Calculated properties

Compound	Space group	Case	experiment	Method	Result
BeMgSe2	I-42d	-	-	DD-RSH-CAM	calculated direct band gap 4.281 eV
Cd3MgS2Te2	P3m1	under 6 GPa pressure	-	HSE06 hybrid DFT	calculated direct band gap 1.049 eV
AgPO3 (silver metaphosphate)	C2/m	using the AgAsO3 cell parameters	-	r2SCAN meta-GGA	calculated direct band gap 1.095 eV
BaCu2SiS4	I-42m	-	-	HSE06 hybrid DFT	calculated direct band gap 2.476 eV
GeBi4Te7	P-3m1	-	band gap 0.21 eV (powder, temperature dependence of resistivity in the intrinsic region)	BEEF-vdW	calculated direct band gap 0.680 eV
BaBi2O6	P-31m	-	band gap 2.6 eV (powder, 295 K, diffuse reflectance)	HSE06 hybrid DFT	calculated direct band gap 2.943 eV
cubic strontium chloride	-	uniaxial strain ∥ [110]: -0.8%	unstrained SrCl2 (Fm-3m): band gap 7.5 eV	HSE06+D3	calculated direct band gap 6.825 eV; E_strained − E_unstrained 0.264 meV per atom; applied uniaxial stress (σ > 0 for tension) -0.247 GPa
AlGaTe5	I-4	-	-	DD-PBE0	calculated direct band gap 1.871 eV
Ba2AgAsO6	I4/m	using the Ba2AgSbO6 cell parameters	-	DFT (PBEsol)	calculated direct band gap 0.535 eV
FrAuS	Cmcm	-	-	HSE06 hybrid DFT	calculated direct band gap 2.248 eV
Ga5AlN2P4	P3m1	-	-	HISS	calculated direct band gap 0.342 eV; hole effective mass (harmonic mean over directions) 0.302 mₑ
Li2MgCdN2	R3m	using the Li2MgZnN2 cell parameters	-	HSE06 hybrid DFT	calculated direct band gap 2.002 eV